{"compound": "δ′-dititanium nitride", "method": "PET-MAD-S 1.6 (machine-learned potential)", "ΔE_f [eV/atom]": -1.48, "measured": "Ti2N (P42/mnm): formation enthalpy -397.4 kJ/mol (handbook value quoted as experimental)"}